| Crystal | Symmetry | Case | experiment | Method | Remark | Mean atomic volume [Å3/atom] |
|---|---|---|---|---|---|---|
| CsUTiTe5 | Pmma | +2.4% biaxial strain in the (001) plane | - | DFT-PBEsol | - | 33.1 |
| SnU | No. 221 | - | - | OFR2 | - | 25.7 |
| ordered Ge6.5Si0.5C | No. 8 | - | - | DFT-PBEsol | - | 19.4 |
| SnSc5S4 | No. 87 | - | - | DFT-PBEsol | - | 18.6 |
| Al4NiY2Ge2 | No. 139 | -2.4% biaxial strain in the (110) plane | - | PET-OMat-S (machine-learned potential) | - | 17.9 |
| NaBrF2 | R-3m | - | - | DFT-HSE06 | - | 18.5 |
| ordered Ge2.5Si2.5C | No. 8 | +0.8% uniaxial strain along [010] | - | PET-OMat-S (machine-learned potential) | - | 17.9 |
| Zr5VC6 | No. 12 | - | - | DFT-r2SCAN | - | 12.4 |
| Nb3HfO8 | No. 166 | -1% biaxial strain in the (0001) plane | - | PET-OMAD-S (machine-learned potential) | - | 10.1 |
| Sn2SrRb2S4 | No. 12 | - | - | DFT-r2SCAN | - | 30.6 |
| Nb2CaS6 | No. 12 | -2% uniaxial strain along [100] | - | DFT-HSE06 | - | 24.2 |
| Pb3GeO5 | No. 215 | - | Pb3GeO5 (P21): volume 16.69 Å³/atom (diffraction) | MACE-MPA-0 (machine-learned potential) | - | 17.6 |
| Sn4SO7 | R3 | - | - | PET-OMat-S+D3(BJ) (machine-learned potential) | - | 12.3 |
| Rh2RuHf3 | No. 123 | - | - | DFT-PBEsol | - | 16.7 |
| ordered MgZnZr0.5Ti0.5Ir | No. 115 | - | - | r²SCAN+SOC | - | 16.0 |
| CuZn7 | R-3m | - | - | MACE-MPA-0 (machine-learned potential) | doubtful | 14.3 |